Computed values

* Ca$_2$ZnN$_2$ (calcium zinc nitride) [I4/mmm]: r²SCAN volume 15.9 Å³ per atom [lab value: volume 16.26 Å³/atom (diffraction)]
* Mo [Im-3m]: r²SCAN volume 15.7 Å³ per atom [lab value: volume 15.57 Å³/atom (diffraction)]
* C2 Gd1 K1 O6 [Pmc2$_1$]: r²SCAN volume 12.6 Å³ per atom
* Sc-Hf-Sn compound ScHf$_2$Sn [Cmcm]: r²SCAN volume 23.4 Å³ per atom